Simulation summary

KTi2Bi2H (space group P4/mmm) | PBEsol | net magnetization 0.00 μB/atom
GeAsSe (space group C2/m), gap: HSE06, wavelength: 589, thickness: 500 | an independent-particle absorption spectrum (r2SCAN+rVV10, shifted to HSE06's gap) | calculated blueshift of the optical absorption onset from the electronic band gap 0.45 eV | difference in optical absorption threshold between polarizations 1.13 eV | linear absorption coefficient at a wavelength of 589 nm 1.69 per μm | theoretical maximum solar cell efficiency for a film 500 nm thick 22.2 % | index of refraction at 589 nm 3.34 | birefringence (λ = 589 nm) 0.835
ScRhPd2H2 (space group I4/mmm, no. 139) | r2SCAN | enthalpy of formation -0.55 eV atom⁻¹
Ba2Nb3SbO12 (space group P1) | r2SCAN | enthalpy of formation -2.84 eV atom⁻¹
CsI3Br (space group P-6m2) | r2SCAN+rVV10, from the optical spectrum | intraband plasma energy ħω_p 4.63 eV
ZrGeSb (space group P4/nmm, no. 129) | r2SCAN+rVV10 | enthalpy of formation -0.68 eV atom⁻¹
Ca3Al2Ge4O14 (space group P321, no. 150) | r2SCAN, of the electrons alone, at long wavelengths | RI 1.795 | birefringence Δn 0.023
Mn2SnS3 (space group P-3m1) | r2SCAN+rVV10 | m_h* along the heaviest direction 0.89 m₀ | splitting between the top two valence bands at the VBM 1.07 eV | minimum energy separation to the next conduction band for states near the CBM 0.08 eV | smallest separation ΔE_min to the next band for near-edge hole states 0.94 eV
Ca2TiO4 (space group Pbam) | HSE06 | V/N 12.1 Å3/atom
AgSbI4 (space group C2/c, no. 15) | r2SCAN+rVV10 | pressure derivative of the average refractive index (dn/dP) 130.33 10⁻³ per GPa | maximum stress-optic constant C 66.87 per TPa | max. AOFM for longitudinal acoustic waves 603.34 10⁻¹⁵ s³/kg | maximum Brillouin figure of merit n⁷p²/(ρv) 7910 10⁻⁹ m² s/kg
Pd2Ga (space group Pnma, no. 62) | PBEsol, Reuss's bound at 300 K | PBEsol Reuss bulk modulus K_R at 300 K 167.1 GPa
alpha-KNO3 (space group Pnma) | r2SCAN | mass density 2.16 g cm⁻³ | decomposition energy (negative if stable) -144 meV atom⁻¹ | atomization energy per atom 3.89 eV atom⁻¹ [experimental value: density 2.1 g/cm³ (specific gravity), cohesive energy 1804.1 kJ/mol (enthalpy of atomisation at 298.15 K)]
ScF3 (space group Pnma) | PBEsol | mass density 3.98 g cm⁻³ [experimental value: density 4 g/cm³ (ScF3(II), orthorhombic, X-ray density, metastable phase made at 100 kbar)]
GaAlO3 (space group R-3c) | HSE06 | net magnetization 0.00 μB/atom
Nd3TiAs5 (space group P6_3/mcm, no. 193) | r2SCAN+rVV10 | maximum plasma frequency 5.10 eV | ratio of the largest to the intermediate principal plasma frequency 2.7
KLa2CuTeS3 (space group Cmcm, no. 63) | r2SCAN | enthalpy of formation -1.82 eV atom⁻¹
Li2GeP2 (space group Fdd2, no. 43) | r2SCAN | V/N 18.3 Å3/atom
LiReO4 (lithium perrhenate) (space group F-43m, no. 216) | r2SCAN | V/N 25.1 Å3/atom [experimental value: LiReO4 (P-1): volume 14.47 Å³/atom (diffraction)]
RaTaO3 (space group Pm-3m, no. 221) | r2SCAN | transparency bandwidth above the lowest plasmon energy 3.05 eV | photon-energy span of the hyperbolic band 0.00 eV | C* (CIE L*C*h) 85 | L* 63 | redness (a*) 54 | b* 66
LiAlS2 (lithium aluminum disulfide) (space group I-42d, no. 122) | HSE06 | calculated smallest direct band-gap energy E_g,dir 4.59 eV
Sr3RhPt2 (space group P6_3/mcm, no. 193) | r2SCAN+rVV10 | mass density 7.74 g cm⁻³ | decomposition energy (negative if stable) 68 meV atom⁻¹ | atomization energy per atom 4.59 eV atom⁻¹ | total DOS at the Fermi energy 0.33 per eV per atom
ZnTiN2 (space group I-42d) | r2SCAN | m_h* along the heaviest direction 1.39 m₀ | splitting between the top two valence bands at the VBM 0.69 eV | minimum energy separation to the next conduction band for states near the CBM 1.29 eV | smallest separation ΔE_min to the next band for near-edge hole states 0.44 eV | heavier-carrier mean m* 1.10 m₀ | average effective mass m* of the heavier charge carrier relative to that of the lighter one 1.47
2H delafossite copper indium oxide | r2SCAN, fully quasi-harmonic | mean linear thermal expansion coefficient at 300 K within the full quasi-harmonic approximation (r2SCAN) 4.3 ×10⁻⁶ K⁻¹
Li5TaS4Br2 (space group Amm2) | r2SCAN | V/N 21.3 Å3/atom